Task: estimate the GGA-PBE result for ordered Zr₀.₅Hf₀.₅Si₂ (F222).
Answer: volumetric mass density 6.424 g/cm³, average nearest-neighbor distance ⟨d_NN⟩ 2.653 Å, unit-cell parameter a 5.089 Å, unit-cell edge length b 8.668 Å, length of lattice vector c 8.955 Å and average Hf-site bond length (10 nearest neighbors) 2.830 Å

Task: estimate the GGA-PBE result for ordered Hf₀.₅Ti₀.₅O₂ (I4₁/amd).
Answer: volumetric mass density 7.874 g/cm³, average nearest-neighbor distance ⟨d_NN⟩ 2.134 Å, unit-cell parameter a 4.968 Å, length of lattice vector c 9.923 Å and average Ti-site bond length (8 nearest neighbors) 2.125 Å
When Hf0.5Ti0.5O2 (Pbcn) is measured, the density is 7.21 g/cm³.

Task: estimate the GGA-PBEsol result for Sn₈CoRu (I4̄c2).
Answer: volumetric mass density 8.243 g/cm³, average nearest-neighbor distance ⟨d_NN⟩ 2.688 Å, unit-cell parameter a 6.173 Å, length of lattice vector c 23.46 Å and average Co-site bond length (8 nearest neighbors) 2.663 Å

Q: What does GGA-PBEsol give for Zn₂Mg₂Se₃Te (Pm)?
A: The volumetric mass density is 4.399 g/cm³, the average nearest-neighbor distance ⟨d_NN⟩ is 2.494 Å, the unit-cell parameter a is 6.813 Å, the unit-cell edge length b is 4.176 Å, the length of lattice vector c is 7.218 Å and the conventional-cell β is 90.00 degrees.

Q: What does GGA-PBEsol give for Li₂SiO₃ (Cmc2₁)?
A: The volumetric mass density is 2.534 g/cm³, the average nearest-neighbor distance ⟨d_NN⟩ is 1.726 Å, the unit-cell parameter a is 9.391 Å, the unit-cell edge length b is 5.382 Å, the length of lattice vector c is 4.666 Å and the average Li-site bond length (5 nearest neighbors) is 2.142 Å.
Measurements on it find a density of 2.48 g/cm³ and a = 9.36, b = 5.395, c = 4.675 Å (diffraction, on the paper's own axes).

Task: estimate the GGA-PBE result for VMn3O8 (C2/m) (remark: doubtful).
Answer: volumetric mass density 4.963 g/cm³, average nearest-neighbor distance ⟨d_NN⟩ 1.891 Å, unit-cell parameter a 8.976 Å, unit-cell edge length b 5.702 Å, length of lattice vector c 4.494 Å and conventional-cell β 90.37 degrees

Q: What does GGA-PBEsol give for CuSn3 (Pm-3m)?
A: The volumetric mass density is 7.723 g/cm³, the average nearest-neighbor distance ⟨d_NN⟩ is 3.172 Å, the unit-cell parameter a is 4.485 Å and the shortest Sn nearest-neighbor distance is 3.172 Å.

Task: estimate the GGA-PBEsol result for Zn₄CdAu₂Pt (R3̄m).
Answer: volumetric mass density 12.95 g/cm³, average nearest-neighbor distance ⟨d_NN⟩ 2.635 Å, unit-cell parameter a 4.432 Å, length of lattice vector c 21.78 Å and average Pt-site bond length (8 nearest neighbors) 2.639 Å

Task: estimate the GGA-PBEsol result for Sr2ZrSnS6 (P-3m1).
Answer: volumetric mass density 4.022 g/cm³, average nearest-neighbor distance ⟨d_NN⟩ 2.651 Å, unit-cell parameter a 6.735 Å, length of lattice vector c 6.069 Å and average Zr-site bond length (6 nearest neighbors) 2.559 Å

Q: What does GGA-PBE give for OsNiSr₂O₆ (P4/mmm)?
A: The volumetric mass density is 7.004 g/cm³, the average nearest-neighbor distance ⟨d_NN⟩ is 2.121 Å, the unit-cell parameter a is 5.585 Å, the length of lattice vector c is 3.953 Å and the average Ni-site bond length (6 nearest neighbors) is 2.000 Å.

Task: estimate the GGA-PBE result for RbKLa2S4 (C2/m).
Answer: volumetric mass density 3.634 g/cm³, average nearest-neighbor distance ⟨d_NN⟩ 3.017 Å, unit-cell parameter a 15.26 Å, unit-cell edge length b 4.312 Å, length of lattice vector c 7.471 Å and conventional-cell β 99.34 degrees

Task: estimate the DFT-LDA result for B6AsSb5 (P3m1).
Answer: volumetric mass density 6.117 g/cm³, average nearest-neighbor distance ⟨d_NN⟩ 2.199 Å, unit-cell parameter a 3.632 Å, length of lattice vector c 17.79 Å and average B-site bond length (4 nearest neighbors) 2.224 Å

Q: What does r2SCAN meta-GGA give for body-centered cubic Na?
A: The volumetric mass density is 1.012 g/cm³, the average nearest-neighbor distance ⟨d_NN⟩ is 3.659 Å, the unit-cell parameter a is 4.225 Å and the average Na-site bond length (8 nearest neighbors) is 3.659 Å.
Experimentally, Na (Im-3m) has a density of 0.97 g/cm³ (bcc) and a = 4.24 Å (bcc, equilibrium value at absolute zero).

Q: What does DFT-LDA give for SiGa (F4̄3m)?
A: The volumetric mass density is 3.849 g/cm³, the average nearest-neighbor distance ⟨d_NN⟩ is 2.393 Å, the unit-cell parameter a is 5.526 Å and the shortest Ga nearest-neighbor distance is 2.393 Å.

Q: What does DFT-LDA give for Ga₆Fe₆Zr (Immm)?
A: The volumetric mass density is 8.450 g/cm³, the average nearest-neighbor distance ⟨d_NN⟩ is 2.471 Å, the unit-cell parameter a is 4.872 Å, the unit-cell edge length b is 8.139 Å, the length of lattice vector c is 8.372 Å and the average Zr-site bond length (20 nearest neighbors) is 3.021 Å.

Task: estimate the GGA-PBE result for MoTi₃Si₃Ge (Pm).
Answer: volumetric mass density 5.467 g/cm³, average nearest-neighbor distance ⟨d_NN⟩ 2.495 Å, unit-cell parameter a 5.019 Å, unit-cell edge length b 3.631 Å, length of lattice vector c 7.049 Å and conventional-cell β 110.4 degrees